DFT results

formula & space group & system & method & remark & result & experimental value \\
\hline
tetragonal AgMgBaGe2 & I-4m2 & substitutional zinc on the germanium site, 1 of 18 replaced & optB88-vdW & - & density of states within about 0.4 eV of the Fermi level 0.287 states/eV per atom & - \\
orthorhombic Al10Cu2Mo3W & Cmmm & neutral aluminum antisite on the molybdenum site (next to 12 Al), supercell of 32 atoms & r2SCAN & - & mean outward shift of the defect site's first shell of neighbours 0.032 Å; largest shift of a host atom 0.094 Å & - \\
orthorhombic CoSc2As & Amm2 & substitutional zinc on the arsenic site, 1 of 6 replaced & r2SCAN & - & lattice constant a 3.914 Å; lattice constant b 3.571 Å; lattice constant c 9.938 Å; mean distance from the doped site to its 9 nearest neighbours 2.733 Å; change in volume per atom 0.245 % & - \\
tetragonal palladium silicide & P4/nmm & neutral palladium-site vacancy (9-fold site), supercell of 24 atoms & r2SCAN & - & largest shift of a host atom 0.139 Å & - \\
rhombohedral ScKSe2 & R-3m & neutral selenium self-interstitial, supercell of 28 atoms & r2SCAN+rVV10 & - & calculated widest gap near the Fermi level 1.899 eV; calculated gap between filled and empty levels 1.899 eV & - \\
rock-salt tin(II) selenide & - & - & mBEEF & - & volume 27.0 Å³/atom & volume 27.27 Å³/atom (diffraction) \\
rhombohedral GaPdO2 & R-3m & (10-10) surface plane, film thickness 8.4 Å & HSE06 & - & calculated band gap 0.00 eV & - \\
tetragonal AlTlPo2 & I4/mcm & - & HSE06 & - & volume 33.8 Å³/atom & - \\
tetragonal LuFr3F6 & I4/m & - & N12 & - & calculated widest gap near the Fermi level 5.882 eV; calculated gap between filled and empty levels 5.882 eV & - \\
Y2MnPt3Al4 & C222 & Tl substituting for Al (site 2 of 3), 1 in 12 & r2SCAN+rVV10 & doubtful: it includes the strain energy of another functional's geometry & substitution energy 2.05 eV & - \\
trigonal Al3InSc2N6 & P-3m1 & - & HSE06 & - & calculated widest gap near the Fermi level 2.383 eV; calculated gap between filled and empty levels 2.383 eV & - \\
tetragonal AgNi4La2Si3 & P-4m2 & neutral silicon antisite on the nickel site (site 2 of 3), 30-atom supercell, elemental reference states & SevenNet-l3i5 (machine-learned potential) & - & formation energy 0.31 eV & - \\
monoclinic Nb2TaHf3C6 & C2/m & (010) surface plane, film thickness 9.6 Å & HSE06 & - & density of states within about 0.2 eV of the Fermi level 0.272 states/eV per atom & - \\
Ni5As & C2/m & - & PBEsol & - & formation energy -0.14 eV/atom & - \\
In3Ga5Se6S2 & Pm & Al substituting for Ga (site 4 of 5), 1 in 10 & PET-OMat-S+D3(BJ) (machine-learned potential) & - & substitution energy -0.35 eV & - \\
BiNbO4 & I41/a & neutral Nb-on-Bi antisite, 24-atom cell & B3LYP & - & calculated widest gap near the Fermi level 2.033 eV; calculated gap between filled and empty levels 1.605 eV; net spin moment of the cell 2 μB; largest spin moment on one atom 1.469 μB & undoped BiNbO4 (phase not stated): band gap 2.6 eV \\